Experiment gives BaPtSi (P213) a = 6.633 Å. PBE gives BaPtSi (P213) a unit-cell parameter a of 6.723 Å.
PBEsol gives La₂AuAgSb₄ (P4̄m2) a unit-cell parameter a of 4.394 Å and a c lattice constant of 10.52 Å.
When NiTiO3 (R-3) is measured, a = 5.031, c = 13.788 Å (ilmenite, 298 K). PBEsol predicts that ilmenite-type NiTiO₃ (remark: not the ground state) has a unit-cell parameter a of 5.003 Å and a c lattice constant of 13.55 Å.
PBEsol gives B_C in TaMoCN (R3m) (1 of 7 replaced) a unit-cell parameter a of 3.107 Å, a c lattice constant of 15.33 Å, an average nearest-neighbor distance at the 6-coordinate dopant site of 2.202 Å and a ΔV/V (per-atom volumes) of 0.334 %.
PBEsol gives Cl substituting for C (site 3 of 3) in Hf3ZrC3N (R3m) (1 in 12) a unit-cell parameter a of 3.278 Å, a c lattice constant of 32.01 Å, an average nearest-neighbor distance at the 6-coordinate dopant site of 2.482 Å and a ΔV/V (per-atom volumes) of 2.213 %.
PBE gives ordered Mg₀.₂₅Cd₀.₅Hg₀.₂₅Te (Amm2) a unit-cell parameter a of 4.673 Å, a unit-cell edge length b of 9.320 Å, a c lattice constant of 13.20 Å, a density of 5.548 g/cm3, a mean nearest-neighbour distance of 2.847 Å and an average distance from Hg to its 4 nearest neighbors of 2.873 Å.
PBEsol predicts that Ag substituting for Na in rock-salt NaF (Fm-3m) (1 in 16) has a unit-cell parameter a of 4.651 Å, an average nearest-neighbor distance at the 6-coordinate dopant site of 2.409 Å and a ΔV/V (per-atom volumes) of 1.551 %.
r2SCAN gives Sn₆C₅Ge (P3m1) a unit-cell parameter a of 3.652 Å and a c lattice constant of 18.47 Å.
PBEsol gives a (001)-oriented film of TiSi₂ (with a thickness of about 11 Å) a unit-cell parameter a of 4.758 Å, a unit-cell edge length b of 8.177 Å, a mean nearest-neighbour distance of 2.508 Å and a thickness between the outermost atoms of 8.511 Å.
PBE+D3(BJ) gives Sc_Ti (site 1 of 2) in ordered Hf₀.₂₅Zr₀.₂₅Ti₀.₅S₂ (P2/m) (1 of 4 replaced) a unit-cell parameter a of 6.127 Å, a unit-cell edge length b of 3.537 Å, a c lattice constant of 11.11 Å, an average nearest-neighbor distance at the 6-coordinate dopant site of 2.538 Å and a ΔV/V (per-atom volumes) of 0.723 %.
PBEsol predicts that N_O (next to 1 Hf, 1 Ti and 1 V) in Hf₂TiVO₈ (Cm) (12.5% N doping) has a unit-cell parameter a of 12.66 Å, a unit-cell edge length b of 3.898 Å, a c lattice constant of 6.549 Å, an average nearest-neighbor distance at the 3-coordinate dopant site of 1.946 Å and a ΔV/V (per-atom volumes) of 0.306 %.
As measured, NiSi (Pnma) has a = 5.178, b = 3.331 Å (orthorhombic Pnma, Pnma setting, powder XRD, on the paper's own axes) and a density of 5.86 g/cm³ (B31 (MnP type)). PBEsol gives MnP-type NiSi (Pnma) a unit-cell parameter a of 5.080 Å, a unit-cell edge length b of 3.378 Å, a c lattice constant of 5.504 Å, a density of 6.103 g/cm3, a mean nearest-neighbour distance of 2.264 Å and a minimum atomic pair distance r_min of 2.264 Å.